Simulation summary

At the HSEsol level, Mn4FeGa (C2/m) (remark: doubtful) shows a cell volume per atom of 15 Å³ per atom.

According to r²SCAN, AlCu4ZnZr2 (P-3m1) (using the Zr2Ni4ZnAl cell parameters) has an electrical resistivity at 300 K of 32 uOhm cm.

According to GGA-PBEsol, Y3NbO7 (Cmcm) (remark: doubtful) has an effective mass of electrons of 1.98 m₀.

At the LAK level, BaO6Sb2 (Pbam) shows a hole effective mass (harmonic mean over directions) of 1.504 m₀.

At the vdW-DF-cx level, FMgSe (C2/m) (remark: without LO-TO splitting) shows a maximum zone-center phonon frequency (no LO-TO splitting) of 417 cm-1.

According to r2SCAN+D3(BJ), 4H-GaSe (-2% uniaxial deformation along [11-20]) has a length of lattice vector a of 3.749 Å, a cell parameter along the c axis of 32.31 Å, a mass density of 5.086 g/cm³, an average nearest-neighbor distance ⟨d_NN⟩ of 2.436 Å, a shortest Ga nearest-neighbour distance of 2.429 Å and a largest Ga–ligand distance in the first coordination shell of 2.457 Å. In experiments on unstrained GaSe (4-layer polytype, P63mc), a = 3.755, c = 31.99 Å (crystal structure determination). In experiments on unstrained GaSe (hexagonal (lamellar)), the density is 5.01 g/cm³.

According to r²SCAN, LaTiN2 (R-3m) has an electrical resistivity at 300 K of 32 uOhm cm.

At the optB86b-vdW level, HfIn3MgZr (I4/mmm) (remark: doubtful: it includes the strain energy of another functional's geometry) shows an E_form of -0.2 eV per atom.

At the vdW-DF2 level, TaP (I41md) (-1.2% uniaxial strain along [001]) shows a frequency of the lowest Γ-point optical mode (negative values denote imaginary frequencies) of 126.3 cm-1.

According to r²SCAN, F6PdSr (Fm-3m) has an E_form of -2.5 eV per atom.

At the GGA-PBEsol level, AgCu2Br4 (I-4) (on the lattice of AgCu2I4) shows a frequency of the lowest Γ-point optical mode (negative values denote imaginary frequencies) of 39.52 cm-1.

At the PET-OMAD-S (machine-learned potential) level, AlCuZn2 (Pmmn) (remark: doubtful: it relaxed to a cell whose proportions differ from the given one's by over 8%) shows a frequency of the lowest Γ-point optical mode (negative values denote imaginary frequencies) of 76.27 cm-1.